With r2SCAN, we obtain for the (111) surface of Rb2RuI6 (space group Fm-3m) (12.7 Å film) a surface energy γ of 0.1 J/m². With PET-OMat-S (machine-learned potential), we obtain for the (10-10) face of Pt3Bi4Te2 (space group P31m, #157) (6.1 Å thick layer) a surface energy γ of 0.5 J/m². Calculations on Sc5SeS4 (space group R-3m, #166) with r²SCAN+SOC yield an average DOS within approximately ±0.4 eV of the Fermi level of 0.547 states/eV per atom. With r²SCAN+SOC, we obtain for the (110) face of Ag4TeSe5 (space group I4/m, #87) (12.3 Å thick layer) (remark: doubtful: it includes the strain energy of another functional's geometry) a surface energy γ of 0.4 J/m². Calculations on the (11-20) face of SrPtGa (space group P-6m2, #187) (6.5 Å thick layer) with PBEsol yield a surface energy γ of 1.0 J/m². With HSE06, we obtain for Cd3B2O6 (space group P-1, #2) a unit-cell parameter a of 6.136 angstrom, a b of 6.228 angstrom and a cell parameter along the c axis of 7.468 angstrom. With HSE06, we obtain for the (10-10) face of CaCu2Al (space group P6_3/mmc, #194) (10.9 Å thick layer) a work function φ of 3.2 eV. Calculations on SrTi2Nb2O6 (space group Cmmm, #65) with HSE06 yield a calculated gap between the highest occupied and lowest unoccupied levels of 0.154 eV. Calculations on o-LuFeO3 with PBEsol (remark: doubtful) yield an atomic volume of 10 Å3/atom. Experiment gives it a volume of 10.94 Å³/atom (diffraction). With r2SCAN, we obtain for a neutral Rb vacancy (7-fold site) in Rb3RhF6 (space group P-1) (30-atom cell) a M_tot per cell of 1 Bohr magnetons and a maximum atom-resolved spin moment of 0.323 Bohr magnetons. With PBEsol, we obtain for Zn2SnGeAs4 (space group I-4) (remark: without LO-TO splitting) a highest-frequency Γ mode without LO–TO splitting of 255 cm⁻¹. Calculations on the (0001) surface of Mg2YAs2 (space group P-3m1) (13.7 Å film) with HSE06 yield a work function φ of 2.1 eV. Calculations on a Zr_{Ti} center (site 1 of 2) in titanium trialuminide (space group I4/mmm, #139) (x_Zr = 12.5%) with SCAN yield an average DOS within approximately ±0.4 eV of the Fermi level of 0.361 states/eV per atom. Calculations on TaAg3Pt (space group Cm, #8) with r2SCAN yield an E_form of 0.0 eV/atom. With mBEEF, we obtain for Re substituting for Ge (site 1 of 3) in CaGe2O5 (space group P-1) (1 in 8) (remark: doubtful: it includes the strain energy of another functional's geometry) an energy of substitution of 2.1 eV. With r2SCAN, we obtain for the (001) surface of RhSb (space group Pnma) (15.8 Å film) an average DOS within approximately ±0.2 eV of the Fermi level of 0.388 states/eV per atom. With r2SCAN, we obtain for the (11-20) surface of Cd3Zn2Se2Te3 (space group R3m) (4.4 Å film) an E_vac − E_CBM of 3.3 eV. With PET-OMAD-S+D3(BJ) (machine-learned potential), we obtain for Be2Zn4TeSe5 (space group Cm, #8) a G_VRH of 30.83 GPa, a Hill-averaged Young's modulus of 80.42 GPa, a highest Gamma-point phonon wavenumber of the calculated cell of 513.0 cm⁻¹, a mixing energy relative to BeZn2Te3 and BeZn2Se3 in the P3m1 structure of 29.08 meV/atom, a Hill-averaged Poisson ratio of 0.304 and an aggregate compressional wave velocity V_P of 4.526 km/s. Calculations on the (11-20) face of Co4NiAl3 (space group R3m, #160) (5.2 Å thick layer) with PET-OMat-S (machine-learned potential) yield a surface energy γ of 1.7 J/m². Calculations on the (010) face of Ba6PN2 (space group C2/m, #12) (4.1 Å thick layer) with HSE06 yield an average DOS within approximately ±0.2 eV of the Fermi level of 0.427 states/eV per atom. Calculations on the (10-10) face of KCoCl3 (space group P6_3/mmc, #194) (11.8 Å thick layer) with HSE06 yield a nearest-neighbor distance averaged over all atoms of 2.613 angstrom, a geometric slab thickness excluding atomic radii of 9.935 angstrom and a smallest interatomic separation of 2.424 angstrom. Calculations on Ba4Rh2AgAuN2 (space group I4/mmm, #139) with PBEsol yield an E_form of -0.6 eV/atom. With PBEsol, we obtain for a Sn_{Sb} center in Y4SbAsSe2 (space group P2/m, #10) (1 out of 4) an energy of substitution of 0.8 eV. Calculations on Sr2Ta2O7 (space group C2/m) with r2SCAN (remark: doubtful) yield a hole effective mass (harmonic mean over directions) of 1.753 m_0.